r2SCAN predicts that barium uranium nitride (Ba₂UN₃) (Cmme, no. 67) has a largest spin moment within a sphere of 0.31 μB.

r2SCAN gives KFeNbSe3 (P21/m) a largest spin moment within a sphere of 2.90 μB.

r2SCAN+rVV10 predicts that chromium thiophosphate (P-1, no. 2) has a largest spin moment within a sphere of 2.78 μB. Measurements on CrPS4 (C2/m) find an ordered moment of 2.8 μB (for Cr, give or take 0.1, at 3 K, by neutron diffraction, on a powder).

r2SCAN gives manganese platinum antimonide (MnPt₇Sb₂) (I4/mmm, no. 139) a largest spin moment within a sphere of 4.14 μB.

r2SCAN+U predicts that Li₂MnFe(BO₃)₂ (Cc, no. 9) has a largest spin moment within a sphere of 4.12 μB and a best other order less best altermagnet of -4.4 meV per magnetic atom.

r2SCAN predicts that magnesium cobalt arsenide (MgCo₆As₄) (P-6m2, no. 187) has a largest spin moment within a sphere of 1.03 μB.

r2SCAN+U+rVV10 predicts that thallium chromium tin chloride (TlCrSnCl₆) (P312, no. 149) has a largest spin moment within a sphere of 2.73 μB.

r2SCAN gives Zr₆FeIn₂ intermetallic (P-62m, no. 189) a largest spin moment within a sphere of 1.60 μB.

r2SCAN+rVV10 gives Co2Te2BrCl (Pmm2) a largest spin moment within a sphere of 0.51 μB.

r2SCAN+rVV10 gives rubidium scandium chromium telluride (Rb₃Sc₃CrTe₈) (R-3m, no. 166) a largest spin moment within a sphere of 3.20 μB.

r2SCAN+rVV10 gives manganese tetrathiomolybdate (Cmm2, no. 35) a largest spin moment within a sphere of 2.12 μB.

r2SCAN+U+rVV10 gives geminite (CuHAsO₄·H₂O) a largest spin moment within a sphere of 0.76 μB.

r2SCAN predicts that rubidium platinum fluoride (Rb₂PtF₈) (C2/m, no. 12) has a largest spin moment within a sphere of 0.48 μB.

r2SCAN gives CuMgTi(PO₄)₃ (R3c, no. 161) a largest spin moment within a sphere of 1.08 μB, a mean spin splitting in the top 1 eV of filled states of 0.009 eV, a mean spin splitting in the bottom 1 eV of empty states of 0.003 eV and a best other order less best altermagnet of 12 meV per magnetic atom.

r2SCAN predicts that niobium iron boride (NbFeB) (Pmma, no. 51) has a largest spin moment within a sphere of 1.83 μB and a best other order less best altermagnet of -8.5 meV per magnetic atom.

r2SCAN predicts that La₃FeSiS₇ (P6₃, no. 173) has a largest spin moment within a sphere of 2.86 μB, a mean spin splitting in the top 1 eV of filled states of 0.008 eV, a mean spin splitting in the bottom 1 eV of empty states of 0.009 eV and a best other order less best altermagnet of 0.0 meV per magnetic atom.

r2SCAN+rVV10 gives SrCaMnTe3 (Cmcm) a largest spin moment within a sphere of 4.26 μB.

r2SCAN predicts that aluminum chromium sulfide (Al₂CrS₄) (P-1, no. 2) has a largest spin moment within a sphere of 3.37 μB.

r2SCAN+U gives lithium nickel oxide (P2₁/c, no. 14) a largest spin moment within a sphere of 0.99 μB and a best other order less best altermagnet of -2.6 meV per magnetic atom.

r2SCAN+U gives gallium zirconium molybdenum oxide (GaZrMoO₆) (P4₂nm, no. 102) a largest spin moment within a sphere of 0.55 μB, a mean spin splitting in the top 1 eV of filled states of 0.029 eV, a mean spin splitting in the bottom 1 eV of empty states of 0.046 eV and a best other order less best altermagnet of 0.1 meV per magnetic atom.

r2SCAN gives Nb4Fe2In5 (P2/m) a largest spin moment within a sphere of 2.02 μB.

r2SCAN+U gives hexagonal FeInO3 (P63/mmc) a largest spin moment within a sphere of 3.84 μB.

r2SCAN predicts that WCoIr₂ intermetallic (Amm2, no. 38) has a largest spin moment within a sphere of 1.60 μB and a best other order less best altermagnet of -115 meV per magnetic atom.

r2SCAN+rVV10 predicts that cesium cobalt platinum selenide (Cs₂Co₂PtSe₄) (Fmmm, no. 69) has a largest spin moment within a sphere of 1.22 μB, a mean spin splitting in the top 1 eV of filled states of 0.112 eV, a mean spin splitting in the bottom 1 eV of empty states of 0.12 eV and a best other order less best altermagnet of -0.1 meV per magnetic atom.

r2SCAN predicts that Fe2VSi (Fm-3m) has a largest spin moment within a sphere of 1.45 μB.

r2SCAN+U gives Cu3Nb2O8 (P-1) a largest spin moment within a sphere of 0.72 μB. In experiments on Cu3Nb2O8 (P-1), the ordered moment is 0.89 μB (for Cu, the larger of two copper sites' moments, at 1.6 K, by neutron diffraction, on a powder).

r2SCAN+U predicts that cesium vanadium oxide (Cs₂V₅O₁₃) (I4mm, no. 107) has a largest spin moment within a sphere of 0.61 μB.

r2SCAN predicts that scandium zirconium titanium phosphide (ScZrTi₂P₂) (I4mm, no. 107) has a largest spin moment within a sphere of 0.39 μB.

r2SCAN+rVV10 predicts that cesium beryllium neptunium telluride (CsBeNpTe₃) (P2₁/m, no. 11) has a largest spin moment within a sphere of 3.82 μB.

r2SCAN gives YFeSn₃ intermetallic (Cmmm, no. 65) a largest spin moment within a sphere of 2.26 μB.

r2SCAN+U gives K3MgNp2O9 (P3m1) a largest spin moment within a sphere of 1.01 μB.

r2SCAN predicts that rubidium potassium platinum oxide (RbKPt₂O₄) (Amm2, no. 38) has a largest spin moment within a sphere of 0.39 μB.